DFT results

We ran optB86b-vdW on face-centered cubic Ti ((111) in-plane biaxial strain of -0.8%) and found that its density of states within about 0.2 eV of the Fermi energy is 1.664 states/eV per atom, its average electron speed at the Fermi level is 3.548 10⁵ m/s, its polarization-averaged intraband plasma energy is 6.050 eV, its Drude ħω_p (ab-plane component) is 6.036 eV, its Drude ħω_p (c-axis component) is 6.077 eV and its direction-averaged ρλ is 5.221 10⁻¹⁶ Ω m². Measurements on unstrained Ti (P63/mmc) find a plasma energy of 2.52 eV (Drude fit by eye to infrared optical constants).
We ran r2SCAN on trigonal TiAgAl2 in P3m1 and found that its density of states within about 0.2 eV of the Fermi energy is 0.888 states/eV per atom, its average electron speed at the Fermi level is 2.421 10⁵ m/s, its polarization-averaged intraband plasma energy is 3.641 eV, its Drude ħω_p (ab-plane component) is 3.771 eV, its Drude ħω_p (c-axis component) is 3.364 eV and its direction-averaged ρλ is 11.55 10⁻¹⁶ Ω m².
When rock-salt LaTe ((111) in-plane biaxial strain of -1.5%) is calculated with WC, the density of states within about 0.2 eV of the Fermi energy is 0.672 states/eV per atom and the average electron speed at the Fermi level is 6.456 10⁵ m/s.
When tetragonal Zr2HfC3 in I4/mmm is calculated with optB88-vdW, the density of states within about 0.2 eV of the Fermi energy is 0.138 states/eV per atom.
We ran r2SCAN on L12 LuAl3 in Pm-3m and found that its density of states within about 0.2 eV of the Fermi energy is 0.285 states/eV per atom, its G_Hill is 75.02 GPa, its Young's modulus (Voigt–Reuss–Hill average) is 175.5 GPa, its second-order elastic constant C11 is 184.6 GPa, its second-order elastic constant C12 is 40.39 GPa and its second-order elastic constant C44 is 77.04 GPa.
We ran LDA on orthorhombic Ga in Cmce (sheared by +3.6% between the [010] and [001] axes) and found that its density of states within about 0.2 eV of the Fermi energy is 0.213 states/eV per atom, its average electron speed at the Fermi level is 7.934 10⁵ m/s, its energy relative to the unstrained structure is 3.389 meV/atom and its shear stress is 1.639 GPa.
When tetragonal LaNi2Si2 in I4/mmm is calculated with PBEsol, the density of states within about 0.2 eV of the Fermi energy is 0.789 states/eV per atom, the G_Hill is 63.51 GPa, the Young's modulus (Voigt–Reuss–Hill average) is 164.2 GPa, the second-order elastic constant C11 is 229.8 GPa, the second-order elastic constant C12 is 78.67 GPa and the second-order elastic constant C13 is 98.45 GPa.
We ran PBEsol on tetragonal RhCuAl4 in I422 (remark: doubtful) and found that its density of states within about 0.2 eV of the Fermi energy is 0.372 states/eV per atom.
We ran PBEsol on hexagonal NiS (uniaxial strain ε = -0.8% along [1-100]) and found that its density of states within about 0.2 eV of the Fermi energy is 0.620 states/eV per atom, its polarization-averaged intraband plasma energy is 4.685 eV, its direction-averaged ρλ is 10.21 10⁻¹⁶ Ω m², its energy relative to the unstrained structure is 0.192 meV/atom and its uniaxial stress (tension positive) is -0.661 GPa.
When hexagonal LaCu2 in P6/mmm (at p = 2.5 GPa) is calculated with PBEsol, the density of states within about 0.2 eV of the Fermi energy is 0.600 states/eV per atom, the average electron speed at the Fermi level is 5.419 10⁵ m/s, the polarization-averaged intraband plasma energy is 5.330 eV, the Drude ħω_p (ab-plane component) is 5.738 eV, the Drude ħω_p (c-axis component) is 4.403 eV and the direction-averaged ρλ is 10.72 10⁻¹⁶ Ω m².
We ran RPBE on B11 ZrAg in P4/nmm (at p = 3 GPa) and found that its density of states within about 0.2 eV of the Fermi energy is 0.575 states/eV per atom and its average electron speed at the Fermi level is 4.847 10⁵ m/s.
We ran r2SCAN on cubic NiSi2 in Fm-3m (at p = 20 GPa) and found that its density of states within about 0.2 eV of the Fermi energy is 0.252 states/eV per atom, its average electron speed at the Fermi level is 5.948 10⁵ m/s, its polarization-averaged intraband plasma energy is 5.125 eV and its direction-averaged ρλ is 15.01 10⁻¹⁶ Ω m². Experiment gives NiSi2 (Fm-3m) at ambient pressure a plasma energy of 4.6 eV (Drude fit to optical constants).